Br4I2K2Te (I4/m); DFT-PBEsol; V/N: 35.6 A^3/atom
NaGaSTe (Cc), on the lattice of AgGaSTe; MACE-MPA-0+D3(BJ) (machine-learned potential); wavenumber of the lowest-lying optical phonon at the Brillouin zone centre (negative if imaginary): 40.75 1/cm
stannite-type Cu2MnS4Sn; AM05; electronic density of states near the Fermi level (within about 0.2 eV): 0.085 states/eV per atom; electron spin polarization in an energy window around E_F: 26.62 %; maximum site-projected spin moment: 4.137 μ_B; vs lab value: ordered moment = 4.28 μB (single crystal, for Mn, 2 K, single-crystal neutron diffraction)
Cu2InPt (P4/mmm); MACE-MPA-0 (machine-learned potential); wavenumber of the lowest-lying optical phonon at the Brillouin zone centre (negative if imaginary): 83.12 1/cm
Ag2Al7 (P-31m); DFT-PBEsol; resistivity ρ at 300 K: 7.2 uOhm cm
Al2LaO6Y (R-3); DFT-r2SCAN; direction-averaged hole mass m_h (harmonic mean): 1.560 m_e
L12 Ir3Ta; HISS; wavenumber of the lowest-lying optical phonon at the Brillouin zone centre (negative if imaginary): 133.6 1/cm
O6Sc2Sr3 (I4/mmm), -2.4% biaxial strain in the (001) plane; DFT-HSE06; calculated direct band gap: 3.954 eV
AlGaS8W2 (Cm); DFT-HSE06; calculated direct band gap: 1.073 eV
IrPtSi (F-43m); PET-OMAD-S (machine-learned potential); aggregate compressional wave velocity V_P: 4.804 km s⁻¹; transverse elastic wave velocity in the polycrystal: 2.369 km s⁻¹; θ_D^el: 323.0 K
RbBaAgVSe4 (I-4); r2SCAN+rVV10; net magnetic moment μ: 0.12 μB per atom
graphite (C) (P6_3/mmc), -1% uniaxial strain along [1-100]; DFT (LDA); V/N: 8.5 A^3/atom; vs lab value: unstrained C (P63/mmc): volume = 8.82 Å³/atom (diffraction)
CLiY (F-43m); PET-OMAD-S+D3(BJ) (machine-learned potential); V/N: 14.4 A^3/atom
CoEuFeP2 (I-4m2); LDA+U; net magnetic moment μ: 1.41 μB per atom
Rh4Sn3Pb5 (P-43m), -1.2% uniaxial strain along [110]; HSEsol+SOC; strain energy E_s: 1.474 meV atom⁻¹; tension-positive uniaxial stress: -1.551 GPa
Cu2Mg3Pb (P4/mmm); DFT-HSE06; V/N: 19.2 A^3/atom